rhombohedral barium titanium oxide, under 4 GPa
functional: HSE06 hybrid DFT
calculated band gap: 3.6 eV
lab value: BaTiO3 (P4mm) at ambient pressure: band gap = 3.4 eV (bulk)

TaZrCrMo3 (space group R3m), on the lattice of HfZrCrMo3
functional: DFT (PBEsol)
remark: without LO-TO splitting
top optical phonon: 345 cm⁻¹

stibnite antimony(III) sulfide (space group Pnma), biaxially strained by +4.5% in the (001) plane, cell otherwise fixed
functional: r²SCAN+D3(BJ)
calculated smallest direct gap: 1.423 eV
lab value: unstrained Sb2S3 (Pnma): smallest direct gap = 1.72 eV (single crystal, direct, optical absorption)

trigonal nickel diselenide (space group P-3m1), (0001) plane strained biaxially by +2.4%
functional: r²SCAN+D3(BJ)
strain normal to the (0001) plane: -2.916 %

tetragonal Mg4IrCu3 (space group P4/mmm)
functional: r²SCAN+SOC
energy of formation: -0.1 eV per atom

tetragonal Rb2MgGeTe4 (space group I-42m), (100) plane strained biaxially by +0.8%
functional: HSE06 hybrid DFT
calculated smallest direct gap: 1.747 eV

hexagonal Rh3Sn (space group P63/mmc)
functional: r²SCAN+rVV10
density of states within about 0.2 eV of the Fermi level: 0.784 states/eV per atom

cubic Ti6In2N (space group Fm-3m)
functional: DFT (PBEsol)
lattice constant a: 8.269 Å
density: 6.236 g/cm³
mean distance to the nearest neighbour: 2.284 Å

cubic Y3AlN (space group Pm-3m)
functional: PET-OMAD-S (machine-learned potential)
energy of formation: -1.0 eV per atom

tetragonal Cd4SSe3 (space group I-42m)
functional: DFT (PBEsol)
remark: doubtful
mean electronic relative permittivity: 7.728
long-wavelength refractive index (mean over directions): 2.780
lab value: CdSe0.75S0.25 (alloy, P63mc): refractive index = 2.38 (film, transmission)

tetragonal BaPtZnAl2 (space group I4mm)
functional: DFT (PBEsol)
volume: 21 Å³ per atom

Ni2AuGa (space group P4/mmm)
functional: HSE06 hybrid DFT
calculated band gap: 0.0 eV

monoclinic Ba2MgCdZn2Se6 (space group C2/m)
functional: r2SCAN meta-GGA
remark: without LO-TO splitting
top optical phonon: 244 cm⁻¹

orthorhombic Zr3GeO8 (space group Pmmm)
functional: BEEF-vdW
energy of formation: -2.9 eV per atom

cubic Cu3Cd (space group Pm-3m)
functional: optB88-vdW
remark: doubtful
mean Fermi velocity: 11.31 10⁵ m/s

triclinic AuPSe2 (space group P1)
functional: vdW-DF3-opt1
volume: 23 Å³ per atom